With r2SCAN, we obtain for TiWMn [I4mm] (+1% biaxial strain in the (110) plane) a density of states within about 0.2 eV of the Fermi level of 0.390 states/eV per atom, a mean Fermi velocity of 5.480 10⁵ m/s, an energy relative to the unstrained cell of 3.103 meV/atom and a mean in-plane stress, positive in tension of 3.627 GPa. With HSE06, we obtain for Mo2Ru [P-3m1] an energy of formation of 0.2 eV per atom. With HSE12s, we obtain for Ag4Sn2BiSb [F222] a calculated band gap of 0.0 eV. Calculations on C₁₀H₈I₂N₂Pt [C2/c, monoclinic] (pressure: 4 GPa) with TM (remark: doubtful) yield a mean electron mass of 2.50 electron masses. Calculations on Sc2Cu2Ga [P4/mbm] (+2.4% uniaxial strain along [110]) with PBEsol yield a volume of 17 Å³ per atom. Calculations on Fr₂PdH₄ [I4/mmm, tetragonal] with HSE06 yield a calculated band gap of 3.4 eV. Calculations on C₅Cl₃BrOS [P2₁/c, monoclinic] with DD-r2SCANH+SOC yield a calculated band gap of 5.4 eV. With r2SCAN, we obtain for Fe₂Pt [Fd3̄m, cubic] (ferromagnetic alignment) a density of states within about 0.2 eV of the Fermi level of 0.426 states/eV per atom and a largest spin moment on one atom of 2.927 μB. Calculations on Cs₄Au₂AsP [Amm2, orthorhombic] (uniaxial strain ∥ [100]: -2.4%) with HSE06 yield a volume of 36 Å³ per atom. With HSE06, we obtain for Hf3Sn [Cmcm] (remark: doubtful: it includes the strain energy of another functional's geometry) an energy of formation of -0.3 eV per atom. With PBEsol, we obtain for BeCdHgSe₃ [P3m1, trigonal] ((0001) biaxial strain, ε = +1%) an energy relative to the unstrained cell of 1.145 meV/atom and a mean in-plane stress, positive in tension of 0.821 GPa. Calculations on UFe₄Al [F4̄3m, cubic] with rMS-RPBEl (remark: doubtful) yield a volume of 14 Å³ per atom. With r2SCAN, we obtain for Sc2TiSbO6 [R3] an energy of formation of -3.0 eV per atom. With PBEsol, we obtain for MnHgF2 [C2/m] a largest spin moment on one atom of 4.437 μB. With MACE-MPA-0 (machine-learned potential), we obtain for SrYAgSe3 [Cmcm] a lowest optical phonon at the zone centre (negative if imaginary) of 40.94 cm⁻¹. With GW (G0W0 from r2SCAN), we obtain for V₂MoO₈ [Cmm2, orthorhombic] (uniaxial strain ∥ [100]: +0.75%) a calculated smallest direct gap of 2.458 eV. When unstrained BiFeO3 (perovskite, R3c) is measured, the ordered moment is 3.7 μB (for Fe, neutron diffraction). Calculations on α-BiFeO₃ (+5.4% shear, axes [11̄00] and [112̄0]) with r2SCAN yield a largest spin moment on one atom of 3.876 μB, an energy relative to the unstrained cell of 5.799 meV/atom and a shear stress of 2.771 GPa. Calculations on TiIrGe [P6̄m2, hexagonal] with r2SCAN yield a density of states within about 0.2 eV of the Fermi level of 0.655 states/eV per atom, a mean Fermi velocity of 4.306 10⁵ m/s, a shear modulus (Hill average) of 81.44 GPa, a Young's modulus (Hill average) of 216.3 GPa, an elastic constant C11 of 381.5 GPa and an elastic constant C12 of 236.6 GPa. With HSE06, we obtain for Mo4Ir [I4/m] a density of states within about 0.2 eV of the Fermi level of 0.746 states/eV per atom, a shear modulus (Hill average) of 106.8 GPa, a Young's modulus (Hill average) of 286.4 GPa, an elastic constant C11 of 457.4 GPa, an elastic constant C12 of 196.2 GPa and an elastic constant C13 of 247.1 GPa. With rev-vdW-DF2, we obtain for AlInSi₂Te₆ [P312, trigonal] an elastic constant C33 of 29.64 GPa, an elastic constant C44 of 8.43 GPa and a Poisson's ratio (Hill average) of 0.256. Calculations on Cs₂AgAuTe₂ [P6̄m2, hexagonal] with WC (remark: without LO-TO splitting) yield a top optical phonon of 143 cm⁻¹. With PBEsol, we obtain for Ta2NbGe3C6 [P3m1] (remark: without LO-TO splitting) a top optical phonon of 687 cm⁻¹. Calculations on C₈H₁₈N₂Te₄ [C2/m, monoclinic] (pressure: 2 GPa) with rVV10 yield a hole mass (harmonic mean over directions) of 1.949 m_e. Measurements on PtO2 (P-3m1) find a band gap of 1.8 eV (nanostructure, quoted from Jin et al.). With HSE06, we obtain for PtO₂ [Pa3̄, cubic] a calculated band gap of 1.2 eV. Calculations on BeAg₂SiS₄ [C2, monoclinic] (chemically ordered, C2) with PBEsol yield a calculated band gap of 1.1 eV. Calculations on Sb₃As₅O₁₄ [P1̄, triclinic] with GW (G0W0 from PBEsol) yield a calculated band gap of 3.7 eV. Measurements on unstrained SiO2 (P3221) find a volume of 12.55 Å³/atom (diffraction). With BKS (force field), we obtain for SiO₂ [Ia3̄d, cubic] ((111) biaxial strain, ε = -0.75%) a volume of 18 Å³ per atom. Calculations on RbCoBiCl₆ [P312, trigonal] (in the ferromagnetic phase) with r2SCAN yield a lattice constant a of 6.730 Å, a lattice constant c of 7.214 Å, a density of 3.322 g/cm³ and a mean distance to the nearest neighbour of 2.572 Å. Calculations on Sn₃As₄ [P4̄3m, cubic] with MS2 yield a mean electron mass of 0.21 electron masses. Calculations on CuGeF₄ [C2/c, monoclinic] (pressure: 3 GPa) with HSE06 yield a calculated band gap of 3.0 eV. Calculations on CrPtAl [P6₃/mmc, hexagonal] with AM05+SOC (remark: not the ground state) yield a calculated band gap of 0.0 eV. With rev-vdW-DF2, we obtain for HfZrSTeSe₂ [Pm, monoclinic] ((100) biaxial strain, ε = -2.25%) a volume of 25 Å³ per atom.